DFT results

- PtTe2 (P-3m1): LDA+SOC density of states within about 0.2 eV of the Fermi energy 0.455 states/eV per atom, average v$_{F}$ 5.619 10⁵ m/s
- monoclinic SnSSe (Cm, #8): PBE+D3(BJ) orientationally averaged effective hole mass (harmonic average) 0.424 m₀
- cubic strontium titanate, ε_[001] = +3%, uniaxial: PBE (remark: without LO-TO splitting) maximum zone-center phonon frequency (no LO-TO splitting) 510 cm^-1; vs experiment: unstrained SrTiO3 (cubic perovskite, Pm-3m): highest zone-centre phonon = 546 cm⁻¹ (earlier experimental reports)
- tetragonal LaNi$_{2}$P$_{2}$ (I4/mmm, #139): RPBE density of states within about 0.2 eV of the Fermi energy 0.366 states/eV per atom
- MnTiO3 (R3c): LDA highest spin moment of any atom 4.561 Bohr magnetons; vs experiment: ordered moment = 3.9 μB (for Mn, 2 K, neutron diffraction)
- hexagonal diamond Si (P63/mmc): r²SCAN elastic tensor component C$_{33}$ 226.9 GPa, elastic tensor component C$_{44}$ 53.71 GPa, Poisson's ratio (Hill) 0.216, Vickers hardness predicted by an empirical model 10.26 GPa, longitudinal acoustic velocity (polycrystalline average) 9.004 km s⁻¹, transverse sound velocity v$_{t}$ of the polycrystalline aggregate 5.420 km s⁻¹; vs experiment: Si (Fd-3m): Poisson's ratio = 0.22 (298 K), longitudinal speed of sound = 8429 m/s, transverse speed of sound = 5.33 km/s; Si (cubic, Fd-3m): Knoop hardness = 1150 kgf/mm², or 11.28 GPa (298 K)
- HfZrTi2O8 (C222): PBE (remark: doubtful) orientationally averaged effective hole mass (harmonic average) 2.750 m₀
- NbWS2Se2, sheet: r²SCAN (remark: doubtful) work function φ 5.9 eV